Simulation summary

ClH₂LiO (space group #63), +1.5% isotropic strain within the (100) plane
functional: WC
calculated band-gap energy: 5.60 eV

ZnN4H8Br2 (space group C2/m), +2% biaxial strain in the (001) plane
functional: DFT-PBEsol
electron effective mass: 0.57 m0

YGaInN3 (space group P3m1)
functional: DFT-PBEsol
min. optical phonon freq. at Γ (imag. as negative): 79.18 cm-1
⟨ε∞⟩: 9.787
orientationally averaged refractive index in the long-wavelength limit: 3.128

PbSnO2, sheet, +1% biaxial strain in its plane
functional: PET-MAD-S 1.6 (machine-learned potential)
remark: without LO-TO splitting
top zone-centre optical mode: 490 cm-1

MoNbSi (space group #189)
functional: PET-OMat-S (machine-learned potential)
volume per atom: 15.6 A^3/atom

Br₃PbTl (space group #221)
functional: DFT-PBEsol
hole effective mass (harmonic mean over directions): 0.125 m0
Hill-averaged shear modulus GH: 6.70 GPa
Young's modulus (Voigt–Reuss–Hill average): 18.29 GPa
C11: 55.88 GPa
C12: 5.95 GPa

AgCu₂Pd₃Sn₂ (space group #6)
functional: DFT-PBE
d_min(Cu–first shell): 2.735 Å
longest Cu bond length in the first coordination shell: 3.213 Å

Ge₃Si₅Ta₂W₂ (space group #6)
functional: MS2
electronic DOS in a window of about ±0.4 eV centered on the Fermi energy: 0.247 states/eV per atom

MoS₄Sn (space group #65)
functional: PET-OMat-S (machine-learned potential)
Hill-averaged shear modulus GH: 29.19 GPa
Young's modulus (Voigt–Reuss–Hill average): 77.59 GPa
ν_VRH: 0.329
polycrystalline longitudinal sound velocity: 5.134 km s⁻¹
transverse elastic wave velocity in the polycrystal: 2.591 km s⁻¹
θD from elastic constants: 309.5 K

SnTaTe₄ (space group #10)
functional: rVV10
formation enthalpy: -0.18 eV per atom

In₂PdPt (space group #12), at the lattice parameters of PtPdCd₂
functional: DFT-PBE
mean nearest-neighbor separation: 2.837 Å
average distance from the In site to its 12 nearest neighbors: 2.937 Å

AlN (space group F-43m), at 3 GPa
functional: PW91
remark: without LO-TO splitting
top zone-centre optical mode: 652 cm-1
expt.: AlN (F-43m): highest zone-centre phonon 646 cm⁻¹ (film, infrared spectroscopic ellipsometry)